Q: What does r2SCAN+D3(BJ) give for TiHf2Se4Te2 (No. 8)?
A: The volume per atom is 26 A^3/atom.

Q: What does hybrid DFT (HSE06) give for the (100) surface of Si2CGe (Fmm2) (12.2 Å film)?
A: The calculated smallest valence-to-conduction band gap at the same k-point is 1.497 eV.

Task: estimate the SOGGA result for GaPdMg (No. 189).
Answer: electronic density of states near the Fermi level (within about 0.2 eV) 0.359 states/eV per atom

Q: What does WC give for neutral interstitial Li in RbGeSbBr6 (No. 149) (relative to the pure elements, supercell of 27 atoms) (remark: doubtful: it includes the strain energy of another functional's geometry)?
A: The formation energy E_f is -0.6 eV.

Task: estimate the PBEsol+DMFT result for a (001)-oriented scheelite-type CrErO4 surface (t_film = 5.6 Å).
Answer: largest paramagnetic-state d-shell local moment at long times 0.930 μ_B, maximum short-time (τ = 0) d-shell moment 1.768 μ_B and quasiparticle mass enhancement 2.920

Task: estimate the DFT (r2SCAN) result for a (101)-oriented AuIrTi4 surface (No. 123) (t_film = 11.6 Å).
Answer: surface energy σ 2.3 J m-2

Q: What does SG4 give for Al4Cu2WNb2 (No. 8) (remark: doubtful: the cell and its end members may not have kept one structure)?
A: The energy of mixing ΔE_mix (reference states: W3Cu2Al4 and Nb3Cu2Al4, both in space group C2/m) is -0.968 meV per atom.

Task: estimate the hybrid DFT (HSE06) result for a (0001)-oriented CdO surface (No. 176) (t_film = 7.4 Å).
Answer: ionization potential (IP) 6.5 eV

Task: estimate the DFT (r2SCAN) result for neutral Tl on the Fr site in Tl2FrCl3 (No. 139) (relative to the pure elements, supercell of 30 atoms).
Answer: formation energy E_f 1.8 eV

Q: What does DFT (r2SCAN) give for Sr2Pd3 (Cmce)?
A: The a is 5.574 angstrom, the cell length b is 10.10 angstrom, the c-axis lattice parameter is 8.320 angstrom, the density is 7.014 g/cm³, the mean NN distance is 2.869 angstrom and the smallest interatomic separation is 2.692 angstrom.

Task: estimate the HISS result for a (100)-oriented Ru2ZrSi2 surface (No. 139) (t_film = 4.1 Å) (remark: doubtful: it includes the strain energy of another functional's geometry).
Answer: surface energy σ 2.7 J m-2

Q: What does DFT (r2SCAN) give for substitutional Cu on the Pd site (8-fold site) in Pd5Ba (No. 191) (substitution level 1/30)?
A: The a is 5.541 angstrom, the c-axis lattice parameter is 4.352 angstrom, the doped-site bond distance d_avg, averaged over the 8 nearest neighbours is 2.661 angstrom and the per-atom volume change ΔV/V0 is -0.435 %.

Task: estimate the rev-vdW-DF2 result for an atomically thin sheet of Janus SnSSe (No. 156) (3 layers thick) (remark: doubtful).
Answer: EA 6.0 eV

Task: estimate the r2SCAN+D3(BJ) result for a neutral Se-site vacancy (site 1 of 4) in Sb6S2Se4Te3 (No. 1) (supercell of 30 atoms).
Answer: average displacement of first-nearest-neighbor atoms away from the defect site -0.201 angstrom and largest atomic shift in the host crystal 0.647 angstrom

Task: estimate the HSE06+D3(BJ) result for an atomically thin sheet of InGeTe (No. 166) (1-layer-thick film).
Answer: calculated electronic band gap 0.8 eV

Experiment gives MoSSe (P3m1) a band gap of 1.96 eV (film, 1 layer, 13 K, scanning tunnelling spectroscopy).
Q: What does r2SCAN+D3(BJ) give for MoSSe (No. 51)?
A: The calculated electronic band gap is 0.9 eV.